## C2 Cs2 Pt1 [P3̄m1]
r2SCAN results
average volume per atom: 29.2 Å^3/atom
experiment: volume 28.71 Å³/atom (diffraction)

## F3 N1 Na2 Sr2 [R3̄m]
r²SCAN+rVV10 results
heat of formation: -2.50 eV atom⁻¹

## Ca3N2 [P-3m1]
DD-RSH-CAM results
calculated lowest direct band-to-band transition energy minus band gap in DD-RSH-CAM: 0.09 eV

## B1 Cu1 Ti1 [Pnma]
r2SCAN results
average volume per atom: 10.8 Å^3/atom

## calcite-type gallium borate
HSE06 results
calculated band gap: 6.26 eV

## In3 S2 Sb1 Se1 [P3m1]
r²SCAN+rVV10 results
mass per unit volume: 5.06 g/cm³

## Cr1 F6 Rb2 [C2/m]
r²SCAN+rVV10 results
mass per unit volume: 4.13 g/cm³
atomization energy per atom: 4.27 eV atom⁻¹

## Fe1 Li2 O4 Tl1 [I4̄2m]
r2SCAN results
bulk modulus K: 75 GPa